Calculated properties

At the r2SCAN+D3(BJ) level, ordered W0.5Mo0.5S2 in C2/m (at 3 gigapascals) shows a volume of 17.0 Å³/atom. According to GGA-PBEsol, MgLi2GeO4 in C2/m (remark: doubtful) has a hole mass (harmonic mean over directions) of 1.190 m_e. According to PBE+D3(BJ), Sb2Te3 in R-3m (at 4.5 gigapascals) has a change in volume of -8.042 %. According to HSE06@PBE, a sheet of BiSbS3 (-0.8% biaxial strain in its plane) (remark: doubtful) has an ionization energy of 6.51 eV. According to RPBE+D3, Ga8Se5S3 in P3m1 has a mean electron mass of 0.16 m_e. According to MACE-MPA-0+D3(BJ) (machine-learned potential), MoWS3Se in P3m1 ((0001) plane strained biaxially by +3%, remaining dimensions unchanged) has an energy relative to the unstrained cell of 28.81 meV/atom and a mean in-plane stress, positive in tension of 7.700 GPa. According to PET-MAD-S 1.6 (machine-learned potential), NbHfCN in P3m1 has an elastic constant C44 of 142.2 GPa, a Poisson's ratio (Hill average) of 0.242, a longitudinal speed of sound in a polycrystal of 6.796 km/s, a transverse speed of sound in a polycrystal of 3.965 km/s and an elastic Debye temperature of 581.1 K. At the r²SCAN level, B-α SnCsI3 shows an energy of formation of -1.18 eV/atom. According to PET-OMAD-S (machine-learned potential), NbGeCSi in P3m1 has a volume of 16.1 Å³/atom. At the SevenNet-l3i5 (machine-learned potential) level, D022 Ni3Nb shows a volume of 12.4 Å³/atom. As measured, it has a volume of 12.14 Å³/atom (diffraction). At the PW91 level, La4TeS3O4 in Cm ((100) plane strained biaxially by +1%) shows a calculated band gap of 0.78 eV. At the rigid-ion Morse (force field) level, ordered Ge0.5Si0.5O2 in Cmmm ((001) plane strained biaxially by +1.5%, remaining dimensions unchanged) shows an energy relative to the unstrained cell of 7.267 meV/atom and a mean in-plane stress, positive in tension of 8.322 GPa.